{"formula": "stishovite (SiO2)", "case": "under uniaxial strain of -1.2% in the [110] direction", "xc": "DFT-PBEsol", "static dielectric constant ε0": 10.3, "experimental value": "unstrained SiO2 (amorphous, quartz glass): static permittivity 3.8"}
{"formula": "In2Te5", "sg": "I4/m", "case": "under uniaxial strain of +1.5% in the [001] direction", "xc": "DFT-PBEsol", "remark": "doubtful", "static dielectric constant ε0": 24.5}
{"formula": "GeSiO4", "sg": "Cmmm", "case": "+2% uniaxial strain along [010]", "xc": "DFT-PBEsol", "static dielectric constant ε0": 13.8}
{"formula": "HCdOBr", "sg": "P63mc", "case": "on the lattice of HCdOCl", "xc": "DFT-PBE", "static dielectric constant ε0": 9.3}
{"formula": "KLuS2", "sg": "R-3m", "xc": "DFT (r2SCAN)", "static dielectric constant ε0": 10.9}
{"formula": "w-BN", "sg": "P63mc", "xc": "DFT-PBEsol", "static dielectric constant ε0": 6.8, "experimental value": "BN (cubic): static permittivity 7.1 (polycrystal, 298 K, hot-pressed compact of crystallites, infrared reflectivity oscillator analysis)"}
{"formula": "KNbS3", "sg": "R3m", "xc": "DFT-PBEsol", "static dielectric constant ε0": 37.8}
{"formula": "TiPtGe", "sg": "F-43m", "case": "at the lattice parameters of HfPtGe", "xc": "DFT-PBE", "static dielectric constant ε0": 28.8}
{"formula": "InS", "sg": "R3m", "xc": "PBE+D3(BJ)", "remark": "doubtful", "static dielectric constant ε0": 9.9}
{"formula": "C3Si", "sg": "P3m1", "case": "+3.6% shear, axes [0001] and [1-100]", "xc": "DFT-PBEsol", "static dielectric constant ε0": 8.9}
{"formula": "NaI", "sg": "Fm-3m", "xc": "r2SCAN+D3(BJ)-ATM", "static dielectric constant ε0": 6.6, "experimental value": "static permittivity 7.28 (NaCl type)"}
{"formula": "AlBN2", "sg": "P3m1", "case": "under 8 GPa pressure", "xc": "DFT (LDA)", "static dielectric constant ε0": 9.6}
{"formula": "HfSnSi2O8", "sg": "I-4m2", "case": "+4.5% shear strain between [100] and [001]", "xc": "DFT-PBE", "static dielectric constant ε0": 12.6}
{"formula": "SnO2", "sg": "P3221", "xc": "DFT-PBEsol", "static dielectric constant ε0": 8.5, "experimental value": "SnO2 (cassiterite, P42/mnm): static permittivity 14 (natural mineral, dielectric-liquid separation method)"}
{"formula": "wurtzite GaN", "case": "-1.5% isotropic strain within the (0001) plane", "xc": "r2SCAN+D3(BJ)-ATM", "static dielectric constant ε0": 9.5, "experimental value": "unstrained GaN (2H, P63mc): static permittivity 9.9 (300 K)"}
{"formula": "Tl3SbS3", "sg": "R3m", "case": "under uniaxial strain of +0.75% in the [11-20] direction", "xc": "DFT (r2SCAN)", "static dielectric constant ε0": 20.6}
{"formula": "ordered Hf0.5Zr0.5O2", "sg": "Pmmn", "xc": "DFT-PBEsol", "remark": "doubtful", "static dielectric constant ε0": 59.9, "experimental value": "Hf0.5Zr0.5O2 (orthorhombic Pca2_1 (ferroelectric), Pca21): static permittivity 32 (film, 10 nm, 300 K, capacitance-electric field measurement)"}
{"formula": "chalcopyrite MgSiN2", "case": "+0.75% isotropic strain within the (001) plane", "xc": "DFT-PBE", "static dielectric constant ε0": 9.2, "experimental value": "unstrained MgSiN2 (Pna21): static permittivity 10 (powder)"}
{"formula": "ZnSiN2", "sg": "R3m", "case": "-2% biaxial strain in the (0001) plane", "xc": "DFT-PBE", "remark": "doubtful", "static dielectric constant ε0": 10.6}
{"formula": "A-type Y2O3", "sg": "P-3m1", "case": "biaxially strained by +3% in the (11-20) plane, cell otherwise fixed", "xc": "DFT-PBEsol", "static dielectric constant ε0": 27.0, "experimental value": "unstrained Y2O3 (cubic, Ia-3): static permittivity 15"}
{"formula": "Ta2O5", "sg": "Cmmm", "case": "input structure: Cmmm, No. 65", "xc": "DFT-PBEsol", "remark": "doubtful", "static dielectric constant ε0": 126.7, "experimental value": "Ta2O5 (amorphous): static permittivity 25"}
{"formula": "hexagonal LiO", "xc": "DFT-PBE", "static dielectric constant ε0": 10.1}
{"formula": "Sc8InGaAl2N12", "sg": "P-1", "case": "-3% biaxial strain in the (001) plane", "xc": "DFT-PBE", "remark": "doubtful", "static dielectric constant ε0": 41.9}
{"formula": "half-Heusler HfNiSi", "case": "-3% isotropic strain within the (001) plane", "xc": "DFT-PBEsol", "remark": "doubtful", "static dielectric constant ε0": 24.1}
{"formula": "CsMgF3", "sg": "Pm-3m", "xc": "DFT (r2SCAN)", "static dielectric constant ε0": 7.1}
{"formula": "ordered BaZr0.5Ti0.5O3", "sg": "P4mm", "xc": "DFT-PBEsol", "static dielectric constant ε0": 53.3}
{"formula": "CdZn2S2Te", "sg": "Imm2", "case": "at the lattice parameters of MgZn2S2Te", "xc": "DFT-PBE", "remark": "doubtful", "static dielectric constant ε0": 11.0}
{"formula": "YScIn2N4", "sg": "R-3m", "xc": "DFT (r2SCAN)", "static dielectric constant ε0": 41.8}
{"formula": "ordered Ga0.5Al0.5P", "sg": "P-4m2", "xc": "DFT-PBE", "static dielectric constant ε0": 11.6}
{"formula": "SnSi4C5", "sg": "I-4m2", "xc": "DFT-PBE", "remark": "doubtful", "static dielectric constant ε0": 11.3}
{"formula": "LuAl3N4", "sg": "P3m1", "xc": "DFT-PBEsol", "static dielectric constant ε0": 10.1}
{"formula": "hexagonal CsMgCl3", "sg": "P63/mmc", "case": "-2.4% isotropic strain within the (0001) plane", "xc": "DFT-PBE", "static dielectric constant ε0": 8.1}